Task: estimate the LDA result for AlB₃N₄ (P6̄m2) (P = 2 GPa).
Answer: atomic volume 10 Å³ per atom

Q: What does LDA give for Hf₂NbCr₂N₅ (R3m) (-2% (0001) biaxial strain)?
A: The atomic volume is 10 Å³ per atom.

In experiments on HfN (Fm-3m), the volume is 11.53 Å³/atom (diffraction).
Q: What does r2SCAN give for HfN (P63/mmc)?
A: The atomic volume is 12 Å³ per atom.

Q: What does PBE give for MoGa4 (Immm)?
A: The atomic volume is 18 Å³ per atom.

Task: estimate the LDA result for Hg2ZnTe3 (C2).
Answer: electron band mass 0.29 m₀

Q: What does PET-OMat-S (machine-learned potential) give for FeCoB (Amm2) (+1.5% uniaxial strain along [100])?
A: The E_strain is 1.909 meV per atom and the σ (uniaxial, tension positive) is 4.504 GPa.

Q: What does PBE give for HgAlInO₂Se₂ (C2)?
A: The atomic volume is 24 Å³ per atom.

Task: estimate the PBE+D3(BJ) result for AgPO2H2 (C2/m).
Answer: ρ 3.619 g/cm^3, mean NN distance 1.614 Å, unit-cell edge length a 9.667 Å, lattice parameter b 7.298 Å, lattice parameter c 4.671 Å and cell angle beta (conventional cell) 105.7 deg

Q: What does PBEsol give for alpha-gallium mononitride (+1.2% uniaxial deformation along [11̄00])?
A: The lowest optical phonon frequency at Γ (imaginary shown as negative) is 137.6 cm^-1.

Q: What does revPBE give for ScInN₂ (P4̄m2)?
A: The computed band gap is 1.3 eV.

Task: estimate the optB86b-vdW+U result for TiMnO4 (Pmn21) (remark: not the ground state).
Answer: largest on-site spin moment 3.072 Bohr magnetons

Task: estimate the PBE+D3(BJ) result for NbMoS4 (P-6m2) (-1.5% uniaxial strain along [11-20]).
Answer: unit-cell edge length a 3.223 Å, lattice parameter c 11.96 Å, ρ 4.944 g/cm^3, mean NN distance 2.424 Å, minimum first-shell coordination distance d_min of Nb 2.442 Å and longest Nb bond length in the first coordination shell 2.451 Å

Task: estimate the PET-OMat-S (machine-learned potential) result for Sc₃InN₄ (R3̄m) (+2.4% uniaxial deformation along [0001], cell otherwise fixed).
Answer: E_strain 7.656 meV per atom and σ (uniaxial, tension positive) 8.544 GPa

Task: estimate the PBEsol result for IrMn (C2/m) (-0.75% biaxial strain in the (001) plane).
Answer: longest Ir bond length in the first coordination shell 2.663 Å and strain perpendicular to the (001) plane 0.282 %

Experiment gives HfSe2 (P-3m1) at ambient pressure a band gap of 1.13 eV.
Q: What does LDA give for 1T-hafnium(IV) selenide (P = 3 GPa)?
A: The computed band gap is 0.0 eV.

Task: estimate the PBE result for GeSiCSn (Pmm2).
Answer: density of states within about 0.2 eV of the Fermi energy 0.288 states/eV per atom

Q: What does PBE give for GaB₂N₂P (P3m1)?
A: The transverse wave speed c_T in a polycrystalline solid is 5.261 km/s and the Debye temperature from elastic constants is 807.9 K.

Experiment gives unstrained BaTiO3 (P4mm) an electron mass of 6.5 m_e.
Task: estimate the AM05 result for tetragonal barium metatitanate (P4mm) (using the PbTiO₃ cell parameters) (remark: doubtful: it relaxed to a cell whose proportions differ from the given one's by over 8%).
Answer: electron band mass 0.67 m₀

Q: What does PBE give for Al4P2AsSb (P-42m) (remark: doubtful)?
A: The relative permittivity ε_r (electronic contribution, averaged over directions) is 9.717 and the isotropically averaged refractive index n(λ → ∞) is 3.117.

Q: What does PW91 give for LuScMn2O6 (P-3m1)?
A: The computed band gap is 0.0 eV.

Task: estimate the PBEsol result for WReO₆ (P4/mmm) (+2% uniaxial deformation along [001]).
Answer: density of states within about 0.2 eV of the Fermi energy 0.172 states/eV per atom, E_strain 9.712 meV per atom and σ (uniaxial, tension positive) 11.63 GPa

Q: What does HSEsol give for TiWO₅ (Cc)?
A: The computed lowest direct band-gap energy E_dir is 3.344 eV.

Task: estimate the PBE result for HfSnSi₂O₈ (I4̄m2) (+1.5% shear deformation between [100] and [001]) (remark: without LO-TO splitting).
Answer: ω_max(Γ) 970 cm^-1

Task: estimate the PBEsol result for TaSi₂CGe₂ (P3m1) (P = 3 GPa) (remark: doubtful: the cells may differ in a second way, such as a distortion that only some of them made, so their differences needn't come from the stated change).
Answer: unit-cell edge length a 2.984 Å, lattice parameter c 11.63 Å, ρ 7.298 g/cm^3, mean NN distance 2.208 Å, minimum first-shell coordination distance d_min of Ge 2.404 Å and longest Ge bond length in the first coordination shell 2.688 Å

Q: What does PBE+D3(BJ) give for PdSeTe (P3m1)?
A: The atomic volume is 21 Å³ per atom.

Q: What does PBE give for Pb₃Sn₃STe₅ (Pmmm) (+0.75% uniaxial deformation along [001])?
A: The atomic volume is 33 Å³ per atom.

Q: What does PBEsol give for α-cobalt metal (P6₃/mmc) (remark: without LO-TO splitting)?
A: The ω_max(Γ) is 267 cm^-1.

Q: What does PBEsol give for a sheet of SnS (+0.8% uniaxial strain along a shortest lattice vector)?
A: The E_strain is 0.234 meV per atom and the uniaxial stress as force per unit width (positive for tension) is 0.231 N/m.

Q: What does LDA give for SnSi₃ (P3̄m1)?
A: The computed band gap is 0.0 eV.

Task: estimate the rev-vdW-DF2 result for AuTlO2 (P4mm).
Answer: heat of formation -0.3 eV/atom

Task: estimate the r2SCAN result for NiSnO3 (R3c) (remark: doubtful).
Answer: computed lowest direct band-gap energy E_dir 1.460 eV

Q: What does Stillinger-Weber (force field) give for CdZn₃S₃Se (R3m) (-1.5% uniaxial deformation along [0001], cell otherwise fixed)?
A: The E_strain is 2.145 meV per atom and the σ (uniaxial, tension positive) is -2.095 GPa.